DFT results

| Compound | Space group | System | experimental value | Method | Result |
|---|---|---|---|---|---|
| BaCuO2 | P3_121, #152 | - | - | r2SCAN+U with independent particles and r2SCAN+U's gap | spread in the absorption edge across light polarizations 0.41 eV; independent-particle electronic dielectric constant 6.18; absorption coefficient at 589 nm 11.88 per μm; photovoltaic efficiency limit for an absorber thickness of 50 nm 11.0 % |
| Ca2AlTaN4 | I-4, #82 | - | - | DFT-HSE06 | formation energy per atom -1.25 eV per atom |
| Zr4Nb4Ni | C2/m, #12 | - | - | r2SCAN with the coupling to phonons | Sommerfeld coefficient γ (r2SCAN, SOC-corrected where applicable) 64.45 mJ/(mol K²) |
| AuIn5Te8 | P-42m, #111 | temperature: 600, bands: hse06, carriers: holes, doping: 19 | - | derived from AMSET without the carriers' screening of phonons (r2SCAN's bands fitted to HSE06's, with spin-orbit coupling), and from the phonons' Boltzmann equation (r2SCAN+rVV10) | maximum p-type thermoelectric figure of merit at 600 K (κL scaled from 300 K) 0.69 |
| Zn2SiO4 | I-42m, #121 | - | Zn2SiO4 (willemite, R-3): band gap = 5.4 eV | TASK | calculated bandgap 4.56 eV |
| Ag2TiO3 | P6_3/mcm, #193 | - | Ag2TiO3 (C2/c): volume = 13.18 Å³/atom (diffraction) | r2SCAN+U | average volume per atom 13.4 Å³ per atom |
| CrAl4 | Im-3m | - | - | DFT-r2SCAN | bulk modulus 95 GPa |
| NaSbSe2 | Fd-3m | (100) surface | - | DFT-r2SCAN | surface formation energy 0.15 J/m2 |
| Sn2GeRuS4 | Cmc2_1, #36 | - | - | DFT-HSE06 | calculated lowest direct bandgap 2.31 eV |
| Au5Si3 | Imm2, #44 | - | - | DFT-PBEsol | theoretical density 12.88 g/cc; formation energy with respect to competing phases 150 meV per atom; DOS(EF) 0.32 per eV per atom |
| Ti3TaFe2NiIrAs4 | P2, #3 | - | - | DFT-HSE06 | calculated bandgap 1.21 eV |
| orthorhombic LaGaO3 | Pnma, #62 | - | band gap = 4.4 eV | an optimally tuned hybrid with spin-orbit coupling | calculated bandgap 6.00 eV |